## LiPd6Al [No. 123]
r2SCAN results
formation energy from the elements: -0.43 eV/atom

## IrBi3 [Pnma]
r2SCAN+D4, from the Fermi surface results
average plasma frequency ωp: 2.84 eV

## Li3CdTl2 [P4/mmm]
r2SCAN results
net magnetization: 0.00 μB per atom

## Ni3Cu5 [No. 65]
OFR2 results
remark: the magnetic order is undecided
net magnetization: 0.00 μB per atom

## AgZnInTe3 [Cm]
strained cells' levels (r2SCAN, without spin-orbit coupling) results
deformation potential Ξ of the conduction band: 5.5 eV

## inverse Heusler Fe2CoGa
r2SCAN results
volume: 11.8 Å³ per atom
measured: Fe2CoGa (Fm-3m): volume = 11.99 Å³/atom (diffraction)

## (110) zinc-blende Ge0.5Si0.5 surface
r2SCAN+rVV10 results
surface energy σ: 1.58 J m⁻²

## pyrochlore Lu2Mn2O7
r2SCAN+U results
remark: without scattering by spins
κL along a at room temperature (BTE, r2SCAN+U): 4.39 W m⁻¹ K⁻¹
lattice contribution to the thermal conductivity along b at room temperature (Peierls–Boltzmann equation, r2SCAN with a Hubbard U correction): 4.39 W m⁻¹ K⁻¹
phonon thermal conductivity in the c direction at room temperature from the BTE with r2SCAN+U force constants: 4.39 W m⁻¹ K⁻¹
largest eigenvalue of κ_lat (r2SCAN+U, phonon BTE, T = 300 K): 4.39 W m⁻¹ K⁻¹
r2SCAN+U BTE mean phonon thermal conductivity at room temperature neglecting phonon-isotope scattering: 4.40 W m⁻¹ K⁻¹

## Li2MnSnSe4 [Pc]
r2SCAN results
remark: without LO-TO splitting
ω_max(Γ): 344 cm-1

## Fe2Ni9Sb [No. 123]
r2SCAN+DMFT at 600 K with a fixed double counting results
relative resistivity variation (assumed scattering rate 1/τ → 0.1/τ): 14 %
DMFT power factor in the paramagnetic state at 600 K: 0.8 μW/(cm K²)
paramagnetic DMFT electronic thermal conductivity at 600 K: 15.3 W m⁻¹ K⁻¹

## BeVS3 [Cmc21]
HSE06 results
calculated energy band gap: 1.49 eV

## monoclinic CoSb2 [No. 14]
r2SCAN+rVV10 results
formation energy from the elements: -0.11 eV/atom
measured: formation enthalpy = -54 kJ/mol (298 K)

## Hf3ZrO8 [P2]
Miller's rule for second-harmonic generation (r2SCAN's χ⁽²⁾, scaled to HSE06's gap) results
effective NLO coefficient at 1064 nm for optimised phase-matching angles: 0.43 pm/V

## scheelite-type KReO4
HSE06 results
remark: without LO-TO splitting
ω_max(Γ): 1029 cm-1

## Al9Si2O16(BO3) [No. 8]
r2SCAN0 results
volume: 10.4 Å³ per atom

## orthorhombic DyCrO3, temperature: 300, grain: 50
r2SCAN+U results
four-phonon contribution to the total scattering rate of heat-carrying phonons at room temperature (BTE, r2SCAN+U): 6.7 %
mean free path at which the normalized cumulative κph reaches 0.5 at room temperature in r²SCAN+U BTE calculations: 93.7 nm
κL/κL,bulk for 50 nm grains at room temperature (r2SCAN+U): 42.7 %

## AgAlO2 [No. 194]
r2SCAN0 results
calculated energy band gap: 3.97 eV
measured: AgAlO2 (orthorhombic β, Pna21): band gap = 2.95 eV

## NiMnTiO4 [P4322]
r2SCAN+U results
formation energy from the elements: -2.38 eV/atom

## LiSrCd4 [No. 187]
Meep, on r2SCAN results
extinction ratio of the wire-grid polariser at a wavelength of 248 nm: 11.7 dB
248 nm transmittance as a wire-grid polarizer: 40 %

## Hf3CSb [No. 63]
r2SCAN results
volume: 17.9 Å³ per atom

## Ag3VO4 [No. 121]
G0W0 from r2SCAN, with spin-orbit coupling where it matters, averaged at 300 K, over all directions results
⟨me*⟩ (G₀W₀): 0.652 m0

## SnSiO4 [I-4], (112) surface
r2SCAN results
surface energy σ: 0.86 J m⁻²

## YCuSi2 [No. 63]
r2SCAN results
electron–phonon coupling constant times mean square phonon energy: 215.5 meV²
r2SCAN logarithmically averaged phonon energy ħω_log, with the spin-orbit coupling correction if any: 22.0 meV

## LiPd2In4 [P4/mmm]
r2SCAN results
bulk elastic modulus: 87 GPa

## Ba2Ag2Sn [No. 15]
r2SCAN+rVV10, from the Fermi surface results
average plasma frequency ωp: 0.89 eV

## (021) V3C surface [No. 63]
r2SCAN results
E_vac − EF: 4.34 eV

## ordered Cd0.5Zn0.5GeP2 [No. 82]
derived from AMSET without the carriers' screening of phonons (r2SCAN's bands fitted to HSE06's, with spin-orbit coupling), and from the phonons' Boltzmann equation (r2SCAN) results
dimensionless figure of merit at 600 K, optimized over hole concentration, with the phonon thermal conductivity scaled from 300 K: 0.277

## Sr2Sn3O8 [No. 186]
r2SCAN results
net magnetization: 0.00 μB per atom

## KSrNb2O6 [No. 123]
r2SCAN results
current spin polarisation (positive for majority spin): 0.00 %
lowest plasma frequency ωp along any direction: 3.79 eV
maximum directional plasma frequency ωp,max: 3.89 eV
resistivity–mean free path product: 21.0 10⁻¹⁶ Ω m²
best-axis ρλ product: 20.3 10⁻¹⁶ Ω m²
(ρλ)_max (worst axis): 21.4 10⁻¹⁶ Ω m²

## Sc2BiS [No. 166]
r2SCAN results
volume: 21.9 Å³ per atom

## ordered ZnTe0.5S0.5 [No. 122]
r2SCAN+rVV10 results
net magnetization: 0.00 μB per atom

## TeF6 [Pnma], (010) surface
r2SCAN+rVV10 results
surface energy σ: 0.11 J m⁻²